Calculated properties

formula  symmetry  case  functional  result  observed
IrV2Si  Ama2  -  r2SCAN meta-GGA  formation enthalpy -0.58 eV atom⁻¹  -
Sc2IrO6  P-31m  -  r2SCAN meta-GGA  mass density 6.23 g cm⁻³; energy relative to competing phases 142 meV per atom; crystal binding energy relative to isolated atoms 5.90 eV atom⁻¹  -
FeNiRbF6  F-43m  -  r2SCAN meta-GGA  volume 13.9 Å³ per atom  -
CuLuTeSe  P3m1  -  r2SCAN meta-GGA  formation enthalpy -1.16 eV atom⁻¹  -
Ni2Co2H  P-3m1  -  r2SCAN meta-GGA  volume 8.9 Å³ per atom  -
CuCs2SbCl6  Fm-3m  -  r2SCAN meta-GGA  mass density 3.92 g cm⁻³; energy relative to competing phases 27 meV per atom; crystal binding energy relative to isolated atoms 3.05 eV atom⁻¹  -
CaLu2Ag2S5  C2/m  -  HSE06 hybrid DFT  B (HSE06) 62 GPa; G_HSE06 30 GPa; modulus of elasticity (HSE06) 79 GPa  -
ZnCN2  I-4m2  -  r2SCAN, of the electrons alone  refractive index 1.869; n_max − n_min 0.610  -
NaBeF3  P213  -  r2SCAN meta-GGA  volume 12.6 Å³ per atom  -
LiLuO2  P21/c  -  r2SCAN meta-GGA  volume 10.5 Å³ per atom  -
AlYF6  R-3  -  r2SCAN meta-GGA  shear elastic modulus 26 GPa; Young's modulus 43 GPa  -
Be3Hf2O7  P-421m  -  r2SCAN meta-GGA  volume 9.1 Å³ per atom  -
InKIBr  P4/mmm  -  DFT (PBE)  volume 41.3 Å³ per atom  -
Cs2TeOF4  Cmcm  -  DFT (PBE)  formation enthalpy -2.30 eV atom⁻¹  -
RhNiBa2O6  Fm-3m  -  r2SCAN+U  mass density 6.84 g cm⁻³; energy relative to competing phases 19 meV per atom  -
RbClO4 (rubidium perchlorate)  Pnma  -  r2SCAN meta-GGA  volume 16.7 Å³ per atom  volume 16.82 Å³/atom (diffraction)
Li4Fe3CrO8  R-3m  -  r2SCAN+U  energy of the FM state above the lowest magnetic order (collinear or noncollinear) 34 meV per magnetic atom  -
Ti2Sc2B5C  P-3m1  -  r2SCAN meta-GGA  mass density 4.04 g cm⁻³; total DOS at the Fermi energy 0.359 per eV per atom  -
CsK2Sb  Fm-3m  -  r2SCAN with spin-orbit coupling  valley splitting at the valence band maximum (r2SCAN) 0.000 meV  -
CsYZnTe3  Cmcm  -  DFT (PBE)  volume 37.6 Å³ per atom  volume 35.46 Å³/atom (153 K, diffraction)
K2PdBr2F2  Cmmm  -  r2SCAN meta-GGA  electronic contribution to the dielectric constant from r2SCAN 3.39  -
Sr5Mn5O13  P4/m  double counting: following, kelvin: 600  PBEsol+DMFT at 600 K  share of the density of states projected onto magnetic ions at the poorer edge of that gap 55 %  -
BaSCNCl  P21/m  -  r2SCAN meta-GGA  formation enthalpy -1.31 eV atom⁻¹  -
MgNb2O6 (magnesium niobate)  P3  -  r2SCAN+U  volume 11.2 Å³ per atom  MgNb2O6 (Pbcn): volume 11.31 Å³/atom (diffraction)
ZnBiO2I  P4mm  -  r2SCAN+D4  volume 20.4 Å³ per atom  -
Na2HfO3 (sodium hafnate)  C2/m  -  HSE06 hybrid DFT  formation enthalpy -2.68 eV atom⁻¹  -
Na3Ti4O9  C2/m  -  r2SCAN meta-GGA  volume 10.9 Å³ per atom  -
PtNiFe  Imm2  -  r2SCAN meta-GGA  mass density 13.39 g cm⁻³; energy relative to competing phases 46 meV per atom; crystal binding energy relative to isolated atoms 5.23 eV atom⁻¹; total DOS at the Fermi energy 0.53 per eV per atom  -
PtMnTe3  P-3m1  -  r2SCAN+rVV10  calculated VBM–CBM gap 0.00 eV  -
MnVSe2  P4/mmm  double counting: following, kelvin: 600  PBEsol+DMFT at 600 K, paramagnetic  DMFT band gap in the paramagnetic phase 0.2 eV; largest PM-state long-lived site magnetic moment along one axis calculated with DMFT 4.8 μB; largest equal-time local moment along one axis in DMFT 4.80 μB  -
BiAuLi2  Cmcm  -  DFT (PBE)  magnetic moment 0.00 μ_B/atom  -
CuK3Te2  R32  -  r2SCAN meta-GGA  magnetic moment 0.00 μ_B/atom  -